Simulation summary

Formula, Space group, Case, Method, Calculated smallest direct gap [eV], experiment
cubic perovskite PbSnO3, Pm-3m, at 4 GPa, DFT-PBEsol, 2.901, "PbSnO3 (Fd-3m) at ambient pressure: band gap 2.8 eV (powder, UV-vis diffuse reflectance)"